DFT-r2SCAN run on YSe2H2Br in P21/m, monoclinic finished: volume = 22.2 Å³/atom
DFT-PBEsol run on Zr4O(2-1-13) surface in R-3, rhombohedral finished: surface energy = 1.93 J/m2
DFT-r2SCAN run on NiYBC in P4/nmm, tetragonal finished: net magnetic moment = 0.00 μB/atom
DFT-r2SCAN run on In2Sc4O in I4/mmm, tetragonal finished: net magnetic moment = 0.00 μB/atom
DFT-r2SCAN run on ZnPt7S8O32(102) surface in P-1, triclinic (remark: may be polar) finished: surface energy = 0.70 J/m2
r2SCAN+rVV10 run on BaCdAs2O7 in P-1, (010) surface finished: semilocal electron affinity = 3.83 eV, semilocal ionisation energy = 7.30 eV
r2SCAN+rVV10 run on IrTa9S20 in P-1 finished: theoretical band gap = 0.00 eV
r2SCAN+rVV10 run on TlMgBa3 in Cmcm, orthorhombic finished: bulk modulus = 16 GPa
derived from HSE06, and from the study of self-trapping (r2SCAN, with the carrier's self-interaction removed), with any spin-orbit correction run on TiNa2TeO6 in R3, rhombohedral finished: theoretical band gap, with any spin-orbit shift, less the depth of the self-trapped electron's level = 3.23 eV
DFT-r2SCAN run on Mn11Sb8 in Pmn21 finished: volume = 20.1 Å³/atom
r2SCAN+rVV10 run on Mg2SeS in P-4m2 finished: density = 2.75 g/cm³, energy above competing phases = 45 meV/atom, cohesive energy = 3.89 eV/atom
DFT-PBEsol run on YCa8 in I4/mmm, tetragonal finished: bulk modulus = 19 GPa
DFT-r2SCAN run on AlVO4 in P-1 finished: bulk modulus = 122 GPa
DFT-r2SCAN run on NaGeSbO5 in C2/c, monoclinic finished: volume = 12.4 Å³/atom; vs experimental value: volume 12.40 Å³/atom (diffraction)
DFT-r2SCAN run on RhTi2 in I4/mmm, tetragonal finished: volume = 15.2 Å³/atom
r2SCAN+U run on MoCr7Ho8O32 in I222, orthorhombic (remark: 4f moments left out) finished: largest atomic moment = 1.45 μB, magnetisation = 0.15 T, lead of parallel spins over the best other order = 3 meV per magnetic atom
r2SCANh run on Ag3La20RbS32 in I-4, tetragonal finished: theoretical band gap with spin-orbit coupling = 2.55 eV, density = 5.19 g/cm³, energy above competing phases = 26 meV/atom
DFT-r2SCAN run on NbAs in I41md finished: shear modulus = 97 GPa, Young's modulus = 245 GPa
r2SCAN+rVV10 run on SrCu2GeS4 in I-42m, (001) surface finished: ionization energy = 5.30 eV
r2SCAN+rVV10 run on B2CS in P-4m2, tetragonal finished: formation energy = -0.21 eV/atom
DFT-PBEsol run on CsCl-type RuSi in Pm-3m finished: density = 8.70 g/cm³, energy above competing phases = -78 meV/atom, states at Fermi level = 0.13 per eV per atom; vs experimental value: density 8.5 g/cm³ (β, B2)
r2SCANh run on Ga7AlO12 in P-1 finished: formation energy = -2.27 eV/atom
DFT-r2SCAN run on Heusler InPd2Lu(110) surface in Fm-3m, cubic finished: surface energy = 1.19 J/m2
r2SCAN+rVV10 run on ThSiS in I4/mmm, tetragonal finished: elongation of the equilibrium shape = 1, flatness of the equilibrium shape = 1.68, share of the equilibrium shape on its main form of face = 43 %, mean surface energy of the equilibrium shape = 1.065 J/m², formation energy of a 5 nm particle = -1.327 eV per atom, sphericity of the equilibrium shape = 0.88